Simulation summary

Task: estimate the DFT-HSE06 result for trigonal Hf4In2Na3N8F [P3m1, no. 156].
Answer: volume 12.6 Å³/atom

Q: What does DFT-HSE06 give for tetragonal Sn5TiO12 [P-42_1m, no. 113]?
A: The volume is 11.7 Å³/atom.

Q: What does r2SCAN+rVV10 give for WSe2 [C2/m]?
A: The volume is 21.3 Å³/atom.
When WSe2 (P63/mmc) is measured, the volume is 20.15 Å³/atom (diffraction).

Task: estimate the DFT-HSE06 result for tetragonal Ti2La3Ge4N11 [P4bm, no. 100].
Answer: volume 14.8 Å³/atom

Task: estimate the DFT-r2SCAN result for ZnBe2V2O8 [P-3].
Answer: volume 11.0 Å³/atom

Q: What does DFT-r2SCAN give for monoclinic In2Pb3S6 [C2/m, no. 12]?
A: The volume is 25.3 Å³/atom.

Task: estimate the DFT-r2SCAN result for PdPtBe4 [F222].
Answer: volume 10.3 Å³/atom

Task: estimate the DFT-r2SCAN result for pyrochlore La2Ti2O7 [Fd-3m].
Answer: volume 12.9 Å³/atom
As measured, La2Ti2O7 (P21) has a volume of 12.65 Å³/atom (diffraction).

Q: What does r2SCAN+U give for rhombohedral calcium titanate (CaTiO3) [R-3, no. 148]?
A: The volume is 12.1 Å³/atom.
In experiments on CaTiO3 (Pnma), the volume is 11.17 Å³/atom (298 K, diffraction).

Q: What does PBE0 give for SrBrF3 [P-6m2]?
A: The volume is 20.1 Å³/atom.

Task: estimate the r2SCAN+rVV10 result for rhombohedral Mg3GeTe4 [R-3m, no. 166].
Answer: volume 26.2 Å³/atom

Q: What does r2SCAN+rVV10 give for monoclinic gold monosulfide (AuS) [C2/m, no. 12]?
A: The volume is 21.6 Å³/atom.